First-principles data

compound; space group; case; method; remark; result; lab value
tetragonal SiWO₅; No. 107; -; PBE; -; "crystal density 4.611 g/cm^3; average nearest-neighbour interatomic distance 1.727 Å; a-axis lattice constant 4.943 Å; c 8.603 Å; mean bond length between the Si site and its 5 nearest neighbours 1.717 Å"; -
orthorhombic SrCaTiSnO₆; No. 25; -; r²SCAN; -; V/N 12.6 Å3/atom; -
orthorhombic Pb₃Se₂Te; No. 71; ε_[010] = -0.8%, uniaxial; PBE; -; "m_h* (harmonic average over directions) 0.126 m_e; strain energy E_s 0.722 meV/atom; applied uniaxial stress (σ > 0 for tension) -0.903 GPa"; -
trigonal Ru₆Ir; No. 164; +1.6% biaxial strain parallel to (101̄0); r²SCAN; -; "mean density of states in a window of roughly ±0.4 eV centred on E_F 0.851 states/eV per atom; strain energy E_s 14.09 meV/atom; mean in-plane stress σ_∥ (positive = tensile) 10.43 GPa"; -
orthorhombic Li₄GeSiP₄; No. 38; -; PBEsol; -; E_f -0.16 eV atom⁻¹; -
SnTe; Fm-3m; on the lattice of GeTe; MS2; -; calculated bandgap energy 0.00 eV; unstrained SnTe (Fm-3m): band gap = 0.3 eV (0 K)
tetragonal LaYAl₂O₆; No. 123; at a pressure of 4.5 GPa; PBEsol; -; V/N 10.1 Å3/atom; -
trigonal PbGeCS; No. 156; -0.5% biaxial strain parallel to (0001); PBE+D3(BJ); -; lattice strain Δd/d_0 of the (0001) planes 0.233 %; -
Ti3P2S3; P-62m; -; r²SCAN; -; mean density of states in a window of roughly ±0.2 eV centred on E_F 0.204 states/eV per atom; -
monoclinic CO₂; No. 15; -; GW (G0W0@PBE); -; calculated bandgap energy 9.90 eV; -
orthorhombic SrBaZr₂O₆; No. 38; -; r²SCAN; without LO-TO splitting; highest phonon wavenumber at q = 0 (without LO–TO splitting) 758 cm⁻¹; -
monoclinic ScAl₃O₆; No. 8; -; PBE; doubtful; CBM effective mass 1.70 m_e; -
orthorhombic RhCo₂Ni; No. 25; ε_[010] = -2.4%, uniaxial; PBE; -; "maximum distance from Co to its first-shell neighbors 2.673 Å; mean strain normal to the load axis 0.691 %"; -
rhombohedral HfTiGe₂; No. 166; -; PBEsol; -; "mean density of states in a window of roughly ±0.2 eV centred on E_F 0.289 states/eV per atom; average electron speed at the Fermi level 3.908 10⁵ m/s"; -
rock salt PbTe; -; -; PBEsol; without LO-TO splitting; highest phonon wavenumber at q = 0 (without LO–TO splitting) 43 cm⁻¹; highest zone-centre phonon = 31.7 cm⁻¹ (a transverse optical mode, at 300 K)
cubic RuSe₂; -; -; optB88-vdW; -; V/N 18.2 Å3/atom; volume = 17.41 Å³/atom (diffraction)
rhombohedral Zn₃TlCrO₆; No. 160; -; PBE+U; -; "a-axis lattice constant 3.385 Å; c 42.52 Å"; -
orthorhombic FePtNi₂; No. 25; -; SevenNet-l3i5 (machine-learned potential); -; V/N 12.5 Å3/atom; -
cubic RuSi₂; No. 225; -; PBE; -; "mean density of states in a window of roughly ±0.2 eV centred on E_F 0.757 states/eV per atom; average electron speed at the Fermi level 5.627 10⁵ m/s"; -
TaSi2C3; P3m1; +1.5% uniaxial strain along [0001]; PET-OMAD-S (machine-learned potential); -; "strain energy E_s 2.986 meV/atom; applied uniaxial stress (σ > 0 for tension) 5.503 GPa"; -
orthorhombic Hf₃NbO₈; No. 25; -; LDA; doubtful: it includes the strain energy of another functional's geometry; E_f -3.55 eV atom⁻¹; -
rutile MnF2; P42/mnm; -; r²SCAN; -; maximum spin magnetic moment on a single atom 4.216 μB; ordered moment = 5.12 μB (for Mn, neutron powder diffraction)
Fe3CoNi2; C2/m; -; PBEsol; -; calculated bandgap energy 0.00 eV; -
orthorhombic Ti₃WSi₈; No. 38; uniaxially strained by +2% along [100], zero transverse strain; PBE; -; "average nearest-neighbour interatomic distance 2.523 Å; d_min(Ti–first shell) 2.589 Å; maximum distance from Ti to its first-shell neighbors 2.820 Å"; -
defect chalcopyrite CdGa₂Te₄; -; -; HSE06; -; calculated direct gap E_g,dir 2.009 eV; -
trigonal InGaPAs; No. 156; ε_[0001] = +1.5%, uniaxial; PBEsol; -; mean strain normal to the load axis -0.290 %; -
hexagonal CrWN₂; No. 187; -1.5% biaxial strain parallel to (0001), zero out-of-plane strain; PBEsol; -; "mean density of states in a window of roughly ±0.2 eV centred on E_F 0.746 states/eV per atom; average electron speed at the Fermi level 3.672 10⁵ m/s; maximum spin magnetic moment on a single atom 0.018 μB; strain energy E_s 11.42 meV/atom"; -
L12 LaPb3; Pm-3m; +2% biaxial strain in the (001) plane, other dimensions held; r²SCAN; doubtful; average electron speed at the Fermi level 5.259 10⁵ m/s; -
hexagonal LaHg₂; No. 191; -3% biaxial strain parallel to (0001); r²SCAN; without LO-TO splitting; highest phonon wavenumber at q = 0 (without LO–TO splitting) 134 cm⁻¹; -
AsTaBr8; P2/m; -; LDA; -; CBM effective mass 0.45 m_e; -
trigonal Pd₆SiGe₂; No. 143; +1.6% biaxial strain parallel to (0001); MACE-MPA-0 (machine-learned potential); -; V/N 15.3 Å3/atom; -
monoclinic Co₆HfZr₂Si₆; No. 12; -; SevenNet-l3i5 (machine-learned potential); -; V/N 13.5 Å3/atom; -